First-principles data

Q: What does PBE0@PBE give for stishovite (SiO2)?
A: The calculated VBM–CBM gap is 7.90 eV.
Experimentally, it has an optical gap of 8.75 eV (single crystal, 290 K, optical absorption threshold).